Computed values

Formula	Symmetry	Method	Atomic volume [Å³/atom]	expt.
Ti₂NbTaCo₄Si₄	Pmm2, #25	PET-OMat-S (machine-learned potential)	13.4	-
BaAs₃	C2/m, #12	PET-OMat-S (machine-learned potential)	29.2	-
Mg₂Cd₃S₄Se	Imm2, #44	HSE06	25.0	-
HfZrSi2Se8	I-4	PET-OMat-S (machine-learned potential)	22.5	-
Al₅GaN₅P	R3, #146	PBEsol	11.9	-
ScAuSn	P63mc	PBEsol	20.9	ScAuSn (F-43m): volume 22.04 Å³/atom (diffraction)
Mg₄RhPd₂Au	R3̄m, #166	PET-OMat-S (machine-learned potential)	16.3	-
Bi₂Se₂Te	C2/m, #12	r2SCAN+D3(BJ)	30.9	Bi2Se2Te (R-3m): volume 29.43 Å³/atom (diffraction)
BaPdSeS	P2₁/m, #11	PBEsol	26.0	-
Ba₂CdP₂	Ibam, #72	PBEsol	29.7	-
YAgOSe	R3̄m, #166	HSE06	18.6	-
Ta₄WMo₅	P4/mmm, #123	EAM (force field)	16.5	-
LiCd₂GaSe₄	I4̄2m, #121	MACE-MPA-0 (machine-learned potential)	27.1	-
NiCo₃	Pm3̄m, #221	r2SCAN	10.7	-
Lu₂CAt₂	P3̄m1, #164	HSE06+D3	27.2	-
Mn₂FeGeN	I4/mcm, #140	PET-OMat-S (machine-learned potential)	10.8	-
Mn2NbGe	Ama2	PBEsol	12.9	-
monoclinic copper germanium sulphide	-	MACE-MPA-0 (machine-learned potential)	18.7	-
BaSeP₂O₈	C2/m, #12	r2SCAN	13.8	-
SrCa₃Pd₄	P4/mmm, #123	MACE-MPA-0 (machine-learned potential)	22.9	-
WCr₂	P6₃/mmc, #194	r2SCAN	12.9	-
In₃Ga₃Al₄P₆Sb₄	Cm, #8	SG4	24.9	-
rutile TiO2	P42/mnm	PBEsol	10.4	volume 10.40 Å³/atom (diffraction)
Zr2Ti2SiGe3Te4	Fmm2	PBEsol	19.8	-